DFT results

| Crystal | Symmetry | System | expt. | Theory | Remark | Result |
|---|---|---|---|---|---|---|
| Li7O6Ta | R3, No. 146 | +2.25% shear strain between [0001] and [11-20] | - | r2SCAN meta-GGA | - | median energy of the optical transitions 9.721 eV; energy relative to the unstrained cell 1.176 meV/atom; shear stress 1.929 GPa |
| Al3As2Ga3P4 | P3m1, No. 156 | - | - | PBEsol+SOC | - | volume 21.1 Å³ per atom |
| Hg4Mg2SeTe5 | Cm, No. 8 | - | - | HSE06 hybrid DFT | - | computed band gap 0.73 eV |
| GeLi4S6Si | P1, No. 1 | - | - | PET-OMat-S (machine-learned potential) | - | lowest optical phonon at the zone centre (negative if imaginary) 84.54 cm⁻¹ |
| germanium diselenide | I-42d, No. 122 | -1.5% biaxial strain in the (110) plane | unstrained GeSe2 (amorphous): optical gap 2.25 eV | HSE06 hybrid DFT | - | computed band gap 2.61 eV |
| cobalt mononitride | P63mc, No. 186 | - | - | HSE06 hybrid DFT | - | density of states within about 0.2 eV of the Fermi level 0.383 states/eV per atom; mean Fermi velocity 7.120 10⁵ m/s |
| PtY2 | Pnma, No. 62 | -2% biaxial strain in the (100) plane | - | DFT (PBEsol) | - | density of states within about 0.4 eV of the Fermi level 0.931 states/eV per atom; energy relative to the unstrained cell 7.653 meV/atom; mean in-plane stress, positive in tension -2.405 GPa |
| AsBrC | R3m, No. 160 | -1% biaxial strain in the (0001) plane | - | r2SCAN+D3(BJ) | - | hole mass (harmonic mean over directions) 1.033 m_e; energy relative to the unstrained cell 0.315 meV/atom; mean in-plane stress, positive in tension -0.174 GPa |
| W | Pm-3n | +2% uniaxial strain along [111] | - | GFN1-xTB (tight binding) | - | energy relative to the unstrained cell 1.847 meV/atom; uniaxial stress, positive in tension 1.634 GPa |
| CoInMgZr | F-43m, No. 216 | - | - | HSEsol | - | computed smallest direct gap 1.593 eV; hole mass (harmonic mean over directions) 0.878 m_e |
| Ca4NaO12Ta3 | Im-3m, No. 229 | - | - | HSE06 hybrid DFT | - | formation energy -2.83 eV per atom |
| GeN8Si2Sn3 | Cm, No. 8 | at 10 GPa | - | DFT (PBEsol) | - | volume 10.5 Å³ per atom |
| Ge3Se3Sn2Te2 | R-3m, No. 166 | - | - | HSE06 hybrid DFT | - | computed smallest direct gap 0.201 eV |
| scandium oxide | Pbca, No. 61 | +1.2% biaxial strain in the (100) plane | unstrained Sc2O3 (Ia-3): volume 11.96 Å³/atom (diffraction) | HSE06 hybrid DFT | - | volume 11.6 Å³ per atom |
| Ba2O6SnTa | P4/mmm, No. 123 | - | - | r2SCAN+rVV10 | - | formation energy -2.88 eV per atom |
| As2CuIn3Se2 | P-4m2, No. 115 | - | - | PBE0 | - | computed band gap 1.10 eV |
| As4BeMgSi2 | I-4, No. 82 | -3% biaxial strain in the (001) plane | - | DFT (PBEsol) | - | volume 20.5 Å³ per atom |
| BaCl4Sn | P4/mmm, No. 123 | - | - | GAM | - | mean electron effective mass 0.49 electron masses |
| Ag5Cu | Cmmm, No. 65 | +3% biaxial strain in the (001) plane | - | DFT-LDA | doubtful: the k-mesh, or the interpolation on it, may be too coarse | density of states within about 0.2 eV of the Fermi level 0.272 states/eV per atom |
| At2Cd | I-42d, No. 122 | - | - | HISS | - | elastic Debye temperature 71.01 K |
| bcc strontium | - | -1.5% biaxial strain in the (111) plane | unstrained Sr (Fm-3m): volume 56.32 Å³/atom (diffraction) | r2SCAN+rVV10 | - | volume 53.4 Å³ per atom |
| lead cobalt tungstate | C2/m, No. 12 | - | - | DFT (PBEsol) | - | net magnetic moment 0.30 μB per atom |
| calcium iridate | P6322, No. 182 | - | CaIrO3 (Cmcm): volume 11.29 Å³/atom (2 K, diffraction) | OFR2 | - | volume 13.4 Å³ per atom |
| GaLu3O | Pm-3m, No. 221 | - | - | DFT (PBEsol) | - | density 10.97 g/cm³; mean distance to the nearest neighbour 2.448 Å; lattice constant a 4.521 Å; mean distance from the Lu site to its 2 nearest neighbours 2.260 Å |
| Hf7N4Ta | P3m1, No. 156 | +0.8% biaxial strain in the (0001) plane | - | DFT (PBEsol) | - | computed band gap 0.00 eV |
| Bi3PTe6 | R3m, No. 160 | - | - | rev-vdW-DF2 | - | formation energy -0.10 eV per atom |
| magnesium chloride | - | atomically thin sheet | - | DFT (PBEsol) | without LO-TO splitting | highest zone-center phonon frequency 396 cm⁻¹ |
| CdO4Sr3 | Pm-3m, No. 221 | - | - | MACE-MPA-0 (machine-learned potential) | - | shear modulus (Hill average) 61.25 GPa; Young's modulus (Hill average) 149.7 GPa; elastic constant C11 184.0 GPa; elastic constant C12 42.86 GPa; elastic constant C44 55.72 GPa; Poisson's ratio (Hill average) 0.222 |
| GaLaZn | Imma, No. 74 | - | - | r2SCAN meta-GGA | - | density of states within about 0.2 eV of the Fermi level 0.465 states/eV per atom; energy relative to the Imm2 structure 77.64 meV/atom |
| SnBiO4 | I-4m2 | - | - | r2SCAN meta-GGA | - | lattice constant a 4.133 Å; lattice constant c 10.87 Å; density 7.007 g/cm³; mean distance to the nearest neighbour 2.105 Å |
| AsFe2GaO6 | R3, No. 146 | - | - | r2SCAN meta-GGA | - | largest spin moment on one atom 4.040 μB |
| Mg3P2 | C2/m | - | Mg3P2 (Ia-3): formation enthalpy -464.6 kJ/mol (298 K, relative to white phosphorus) | r2SCAN meta-GGA | doubtful: two programs disagree under PBEsol | formation energy -0.78 eV per atom |